First-principles data

silicon(IV) oxide (SiO2) in P6222, +2.4% biaxial (0001) strain at constant perpendicular cell length / PBEsol / theoretical smallest direct gap: 5.633 eV [expt.: unstrained SiO2 (P42/mnm): optical gap = 8.75 eV (single crystal, 290 K, optical absorption threshold)]
PtNiTe2 in R3m, +0.75% biaxial strain in the (0001) plane / optB88-vdW / volume: 22.2 Å³ per atom
L10 iron platinum, +1.6% biaxial (001) strain at constant perpendicular cell length / MEAM (force field) (remark: without LO-TO splitting) / top optical phonon: 206 cm⁻¹
CuPt5Mn6 in Pmmm / PBE / density of states within about 0.4 eV of the Fermi level: 0.570 states/eV per atom / spin polarisation near the Fermi level: -22.80 % / largest spin moment on one atom: 3.830 μB
Ga2ZnNa6 in R-3m / PBE / density of states within about 0.2 eV of the Fermi level: 0.419 states/eV per atom / shear modulus (Hill average): 7.06 GPa / Young's modulus (Hill average): 18.57 GPa / Poisson's ratio (Hill average): 0.314 / longitudinal speed of sound in a polycrystal: 3.339 km/s / transverse speed of sound in a polycrystal: 1.738 km/s
MgGeSn4O6 in P4mm, external pressure of 3 GPa / LDA / theoretical band gap: 0.32 eV
vanadium oxymonochloride (VOCl), nanosheet / r2SCAN / ionization potential: 5.80 eV
CuK2As in Cmcm, external pressure of 1.5 GPa / r2SCAN+D3(BJ) / mean electron mass: 0.40 electron masses
NaSb in P21/c, under biaxial strain of -2.4% in the (100) plane / PBE+D3(BJ) / theoretical smallest direct gap: 0.527 eV [expt.: unstrained NaSb (P21/c): band gap = 0.82 eV]
ordered Cd3P1.5As0.5 in R-3m / PET-OMAD-S (machine-learned potential) / volume: 23.7 Å³ per atom
MgHgTe2 in Imma / PBEsol / density of states within about 0.4 eV of the Fermi level: 0.379 states/eV per atom / energy relative to the P4/mmm order: 28.01 meV/atom
ordered TlGaSe0.5Te1.5 in Pmm2, external pressure of 4.5 GPa / r2SCAN / volume: 26.0 Å³ per atom
cadmium diiodide (CdI2), nanosheet, strained +0.8% along both in-plane axes / PBEsol / electron affinity: 3.88 eV
TaNbCSi in Pmm2 / PBE / volume: 14.6 Å³ per atom
cristobalite-type BPO4 in I-4, -0.8% biaxial strain in the (001) plane / PBEsol / static permittivity: 4.9
ordered In0.5Ga0.25Al0.25Sb in P-4m2, +1% strain applied along the [001] axis / MACE-MPA-0 (machine-learned potential) / energy relative to the unstrained cell: 0.358 meV/atom / uniaxial stress, positive in tension: 0.350 GPa
NiFe3B2 in Fmm2, under biaxial strain of +2% in the (001) plane / LDA / net moment: 0.77 μB per atom
SnTiF8, nanosheet / HSEsol / ionization potential: 12.49 eV
InGaSSe, sheet, +1% biaxial strain in its plane / r2SCAN / ionization potential: 6.19 eV
TaTiS2Se2 in C2/m, +0.75% biaxial strain in the (100) plane / PBE+D3(BJ) / volume: 19.9 Å³ per atom
Rh2TiLi in Fm-3m / PBEsol / energy of formation: -0.61 eV per atom
Sb3B5As8 in Pm / PBEsol (remark: doubtful: it includes the strain energy of another functional's geometry) / energy of formation: 0.26 eV per atom
silver monochloride (AgCl) in Pm-3m / HSE06@PBE / theoretical band gap: 1.98 eV [expt.: AgCl (Fm-3m): band gap = 3.2 eV (indirect)]
diniobium pentoxide (Nb2O5) in P2/m / GW (G₀W₀@PBEsol) / theoretical smallest direct gap: 3.702 eV [expt.: Nb2O5 (orthorhombic, Pbam): band gap = 3.5 eV]